DFT-PBEsol run on trigonal Sn₅SiGe₆ (No. 156), As(Ge) (site 5 of 6), 16.7% As doping finished: lattice constant a = 4.296 Å, lattice constant c = 20.65 Å, mean distance from the doped site to its 4 nearest neighbours = 2.504 Å, change in volume per atom = 0.896 %
DFT (LDA) run on trigonal Ga₆Al₂TeSe₇ (No. 156), Si(Al) (site 2 of 2), 25% Si doping finished: calculated gap between filled and empty levels = 0.000 eV
DFT-PBEsol run on monoclinic Zn₈S₆SeTe (No. 8) finished: mean electron mass = 0.15 electron masses
PET-OMAD-S (machine-learned potential) run on rhombohedral PbCdTe₂ (No. 166), Pb(Te)⁰, 28-atom supercell, referenced to the pure elements finished: defect formation energy = 1.46 eV
DFT-PBE run on (110)-oriented tetragonal NaLiGaH₂ surface (No. 107), 6.4 Å slab finished: surface energy = 0.17 J/m²
Stillinger-Weber (force field) run on orthorhombic Zn₄Te₂SSe (No. 38) finished: volume = 24.9 Å³ per atom
revTPSS run on (112̄0)-oriented wurtzite MgSe surface (No. 186), 8.4 Å slab finished: electron affinity = 3.16 eV
DFT-PBEsol run on CuAl3 (Pm-3m), (111) surface, 6.7 Å film (remark: doubtful) finished: density of states within about 0.2 eV of the Fermi level = 0.407 states/eV per atom
PET-OMat-S (machine-learned potential) run on orthorhombic NbW₂Mo₃ (No. 35) finished: shear modulus (Hill average) = 105.7 GPa, Young's modulus (Hill average) = 277.9 GPa, Poisson's ratio (Hill average) = 0.315, longitudinal speed of sound in a polycrystal = 5.543 km/s, transverse speed of sound in a polycrystal = 2.883 km/s, elastic Debye temperature = 378.9 K
DFT (LDA) run on 3R graphite (C), atomically thin sheet, 2L (remark: doubtful: the reference from which the result counts may be unsound) finished: cleavage energy = 0.13 J/m²
PET-MAD-S 1.6 (machine-learned potential) run on alpha-cristobalite GeO2 (P41212) finished: volume = 14.7 Å³ per atom [experiment: GeO2 (P42/mnm): volume 9.26 Å³/atom (diffraction)]
DFT-r2SCAN run on (100)-oriented tetragonal In₅As₄Sb surface (No. 119), 6.6 Å slab finished: ionization potential = 4.88 eV
DFT-PBEsol run on (001)-oriented orthorhombic YbSi surface (No. 63), 5.8 Å slab (remark: doubtful: two programs disagree under PBEsol) finished: surface energy = 1.13 J/m²
DFT-PBE run on BN (F-43m), (110) surface, 7.7 Å film finished: mean distance to the nearest neighbour = 1.516 Å, distance between the film's outermost nuclei = 6.396 Å, shortest distance between two atoms = 1.459 Å
DFT (LDA) run on (010)-oriented monoclinic SiO₂ surface (No. 9), 4.4 Å slab finished: ionization potential = 8.64 eV [experiment: SiO2 (amorphous): ionisation energy 9.4 eV]
DFT-PBEsol run on hexagonal RuIr (No. 187) finished: energy of formation = -0.03 eV per atom
DFT-PBE run on monoclinic InAlGa₂As₃Sb (No. 8) (remark: doubtful: it includes the strain energy of another functional's geometry) finished: energy of formation = -0.26 eV per atom
DFT-PBEsol run on Ta2WMo2 (C2/m), (100) surface, 6.5 Å film finished: work function = 4.10 eV
DFT-PBEsol run on HfPdAl (F-43m), (110) surface, 10.9 Å film finished: density of states within about 0.2 eV of the Fermi level = 1.201 states/eV per atom
optB86b-vdW run on CoFe, (010) thin film, film thickness ~8 Å, {110}-oriented with respect to the parent cubic axes finished: calculated band gap = 0.00 eV
DFT-PBE run on (001)-oriented orthorhombic BaH₂ surface (No. 62), 3.9 Å slab finished: ionization potential = 3.74 eV
DFT-PBE run on monoclinic InGa₄P₅ (No. 8), V(Ga)⁰ (site 3 of 4), 30-atom supercell (remark: doubtful) finished: calculated widest gap near the Fermi level = 0.876 eV
DFT (LDA) run on In2GaP3 (Imm2), (100) surface, 8.0 Å film finished: mean distance to the nearest neighbour = 2.387 Å, distance between the film's outermost nuclei = 6.541 Å, shortest distance between two atoms = 2.302 Å
PET-OMat-S+D3(BJ) (machine-learned potential) run on monoclinic BiSbSeTe₂ (No. 12) finished: bulk modulus = 30 GPa
DFT-r2SCAN run on Ge4STe3 (Cm), neutral H interstitial, 32-atom cell finished: calculated gap between filled and empty levels = 0.000 eV
DFT (LDA) run on 3R-AgNiO₂ (No. 166), Ge(Ni), 25% Ge doping finished: density of states within about 0.4 eV of the Fermi level = 0.641 states/eV per atom, net spin moment of the cell = 0.000 μB, largest spin moment on one atom = 0.000 μB
DFT-PBE run on pyrite-type CdS2 (Pa-3), (001) surface, 9.4 Å film finished: electron affinity = 3.93 eV
PET-MAD-S 1.6 (machine-learned potential) run on (010)-oriented monoclinic In₂GaAlAs₃P surface (No. 8), 6.2 Å slab finished: surface energy = 0.73 J/m²
DFT-PBEsol run on hexagonal Mg₂Hf₃O₈ (No. 186), In(Mg) (4-fold site), 1/4 substitution (remark: doubtful) finished: substitution energy = 4.13 eV
DFT-HSE06 run on TiO₂(B) finished: calculated band gap = 4.50 eV [experiment: band gap 3.0 eV (TiO2 (B), n-type)]
DFT (LDA) run on (112̄0)-oriented rhombohedral AlBNAs surface (No. 160), 8.1 Å slab finished: calculated smallest direct gap = 0.936 eV
DFT-PBE run on monoclinic Ga₄Al₃Sb₇ (No. 8), Te(Sb) (site 1 of 7), 1/21 substitution (remark: doubtful: it includes the strain energy of another functional's geometry) finished: substitution energy = -0.19 eV